RbZn4P3 (R-3m)
functional: MACE-MPA-0 (machine-learned potential)
formation energy: -0.30 eV per atom

CN₂OSe₂ (P2₁2₁2₁, orthorhombic)
functional: rev-vdW-DF2
formation energy: 0.40 eV per atom

CdPb₂Br₆ (P3̄1m, trigonal)
functional: LDA
remark: doubtful: it includes the strain energy of another functional's geometry
formation energy: -1.12 eV per atom

Ni₃Si (trinickel silicide) (Pm3̄m, cubic)
functional: rev-vdW-DF2
formation energy: -0.46 eV per atom
experiment: formation enthalpy = -149 kJ/mol, or -0.386 eV/atom (298 K)

Hf2Ga3 (Cmcm)
functional: optPBE-vdW
remark: doubtful: it includes the strain energy of another functional's geometry
formation energy: -0.34 eV per atom

CdAl₂O₄ (cadmium aluminate) (Imma, orthorhombic)
functional: GGA-PBEsol
formation energy: -2.32 eV per atom
experiment: CdAl2O4 (phase not stated): formation enthalpy = -1919 kJ/mol (298 K)

TiMnSb₂ (P3̄m1, trigonal)
functional: r²SCAN
formation energy: -0.42 eV per atom

C₄H₃ClN₂ (P2₁/c, monoclinic)
functional: PBEsol+D3(BJ)
remark: doubtful: it includes the strain energy of another functional's geometry
formation energy: -0.02 eV per atom

Ni₂Pt₃Ir₅ (Cm, monoclinic), ordered, space group Cm, 52% unlike pairs
functional: PET-OMat-S (machine-learned potential)
formation energy: 0.05 eV per atom

SnTiPb₂O₆ (P4/mmm, tetragonal)
functional: MACE-MPA-0 (machine-learned potential)
formation energy: -1.97 eV per atom

Heusler GaMnCo₂ (Fm3̄m, cubic)
functional: RPA@PBEsol
remark: doubtful: it includes the strain energy of another functional's geometry
formation energy: -0.22 eV per atom
experiment: formation enthalpy = -120 kJ/mol (powder, 298 K, high-temperature direct synthesis calorimetry)

Mg4Se2I3Br (Cm)
functional: PBEsol+D3
formation energy: -1.58 eV per atom

ordered Mo₀.₂₅W₀.₇₅Rh₂ (P1̄, triclinic)
functional: HSE06
remark: doubtful: it includes the strain energy of another functional's geometry
formation energy: -0.31 eV per atom

FeCdC₂O₆ (R3̄, rhombohedral), in the ferromagnetic phase
functional: WC
remark: doubtful: it includes the strain energy of another functional's geometry
formation energy: -1.30 eV per atom

MoHf₄ (C2/m, monoclinic)
functional: GGA-PBEsol
formation energy: 0.03 eV per atom

NaLaZr2O6 (Pmn21)
functional: N12
remark: doubtful: it includes the strain energy of another functional's geometry
formation energy: -3.18 eV per atom